Calculated properties

In experiments on Y2O3 (Ia-3), the band gap is 5.6 eV (approximate value). cubic yttrium oxide (Ia-3) was studied in vdW-DF-cx, where its calculated smallest direct gap equals 4.177 eV.

Within PBE0@PBE, monoclinic Al2GaInP4 (Pm) (shear strain of +2.25% between the [001] and [100] directions) is found to have a calculated smallest direct gap of 2.855 eV.

SiGe (Imm2) was studied in HSE, where its calculated smallest direct gap equals 1.011 eV.

tetragonal SnSi3 (P-4m2) (shear strain of +3.6% between the [001] and [100] directions) was studied in GGA-PBEsol (remark: doubtful: the gap is so narrow that the bands may be crossed or inverted), where its calculated smallest direct gap equals 0.401 eV.

In the lab, MoCaSr2O6 (P21/c) shows a band gap of 2.7 eV (powder, diffuse reflectance). Within HSE06@PBE, cubic MoCaSr2O6 (Fm-3m) is found to have a calculated smallest direct gap of 3.991 eV.

trigonal Sn2S3Se (P3m1) was studied in HSE06@PBE, where its calculated smallest direct gap equals 1.735 eV.

Within HSE, YCl3 (Pm-3m) is found to have a calculated smallest direct gap of 5.854 eV.

antifluorite sodium sulfide was studied in PBE+D4, where its calculated smallest direct gap equals 2.535 eV.

Experimentally, SrTiO3 (cubic perovskite, Pm-3m) at ambient pressure has a smallest direct gap of 3.75 eV (Γ-Γ). Within TPSS, cubic strontium titanate (Pm-3m) (at 4 gigapascals) is found to have a calculated smallest direct gap of 2.498 eV.

When ZnTe (F-43m) is measured, the band gap is 2.26 eV (bulk). zinc telluride was studied in HSE, where its calculated smallest direct gap equals 1.837 eV.

monoclinic Pb2CrO5 (C2/m) (under uniaxial strain of +1.6% in the [100] direction) was studied in HSE, where its calculated smallest direct gap equals 3.036 eV.

In the lab, Ga0.5In0.5As (alloy, F-43m) shows a band gap of 0.72 eV (polycrystal, 300 K, direct, n = 5e16 to 2.5e18 cm-3, photoconductivity). Within B3LYP, tetragonal GaInAs2 (P-4m2) (cell parameters taken from InGaSb2) (remark: doubtful: the run may have ended in a false, metastable or unconverged electronic or spin state) is found to have a calculated smallest direct gap of 0.435 eV.